- ScRhGe in #189: r²SCAN atomic volume 16.4 Å³ per atom
- LaGa$_6$(201) surface in #12: RPBE (remark: on (201), O next to La, H to Ga) RPBE dissociative adsorption energy of H$_2$O (adjacent fragments) -0.64 eV
- Cs$_2$TeO$_3$ in #150: r²SCAN magnetic moment per atom 0.00 μ_B/atom
- V12O19 in P-1: r²SCAN (remark: the magnetic order is undecided) magnetic moment per atom 0.00 μ_B/atom
- Ga$_2$GeO$_5$ in #2: r²SCAN K$_0$ 157 GPa
- Sm3Sc2Pt3 in P63/mcm: r²SCAN (remark: 4f levels left out) calculated E$_g$ 0.00 eV
- Ti$_3$NbTc$_4$ in #139: r²SCAN shear modulus 91 GPa, E 240 GPa
- Na$_{12}$Ag$_3$GaCl$_{16}$ in #229: r2SCAN+rVV10 magnetic moment per atom 0.00 μ_B/atom
- Li$_4$Cu$_2$SbAsS$_8$ in #8: DD-r2SCANH with spin-orbit coupling calculated E$_g$ 1.81 eV
- Ag$_3$Sn$_2$Si$_3$P$_6$ in #217: r2SCAN+rVV10 atomic volume 19.9 Å³ per atom; vs lab value: volume = 19.60 Å³/atom (diffraction)
- Hf$_3$NiPt$_2$AlSnSb in #44: r²SCAN K$_0$ 147 GPa
- Li2YAu4 in I4/mmm: r²SCAN K$_0$ 92 GPa
- Ba$_2$Pa$_2$O$_7$ in #227: r²SCAN K$_0$ 115 GPa
- Cu2Ga in R3m: GGA-PBEsol formation energy -0.12 eV per atom
- Tl$_3$NbS$_4$(110) surface in #62: r2SCAN+rVV10 γ$_{surf}$ 0.31 J m-2
- SrLaAlGeO$_6$(102) surface in #131: r²SCAN γ$_{surf}$ 1.44 J m-2
- AcSi$_2$ in #131: r2SCAN+rVV10 magnetic moment per atom 0.00 μ_B/atom
- Sc3Hf4Co4Cu3Sn3Sb4 in Imm2: r²SCAN K$_0$ 123 GPa
- Mn$_5$Si$_3$ in #193: HSE calculated E$_g$ 0.00 eV; vs lab value: band gap = 0 eV (metallic, no gap)
- Ag$_7$ZnMnIn$_7$Te$_{12}$Se$_4$ in #1: r2SCAN+rVV10 mass density 5.83 g/cm³, E$_{compound}$ − E$_{competing}$ phases 31 meV/atom, cohesive energy per atom 3.10 eV per atom
- K6PdI4 in R-3c: HSE calculated E$_g$ 1.73 eV
- C2SF6 in P21/m: r2SCAN+rVV10 atomic volume 13.0 Å³ per atom
- MoSi2-type OsAl$_2$: r2SCAN+rVV10 atomic volume 13.7 Å³ per atom
- Sc$_2$GaAs(010) surface in #63: the study of adsorption in HSE06+D4 (starting from r2SCAN's structures) O* adsorption energy ΔE$_{ads}$ (hybrid DFT, HSE06+D4) 0.01 eV
- Zn$_2$SnO$_4$ in #91: r2SCAN+rVV10 atomic volume 11.5 Å³ per atom
- ScGa$_3$Al$_2$(0001) surface in #164, slab: large: RPBE E$_{ads}$(H) from RPBE 0.28 eV, RPBE E$_{ad}$(CO) -0.73 eV
- Lu$_2$SeS$_2$ in #15: HSE calculated E$_g$ 3.13 eV
- Mg$_2$TiO$_3$ in #187: HSE calculated E$_g$ 1.88 eV
- ordered LiAg$_2$Mg$_{1.5}$Cd$_{1.5}$F$_9$ in #127: HSE calculated E$_g$ 3.47 eV
- NaSiBO$_4$ in #82: r2SCAN+rVV10 atomic volume 10.6 Å³ per atom; vs lab value: NaSiBO4 (P63): volume = 10.25 Å³/atom (diffraction)
- CsLaCdTe3 in Cmcm: r2SCAN+rVV10 magnetic moment per atom 0.00 μ_B/atom
- CaBeSi$_2$S$_6$ in #1: r2SCAN+rVV10 shear modulus 17 GPa, E 43 GPa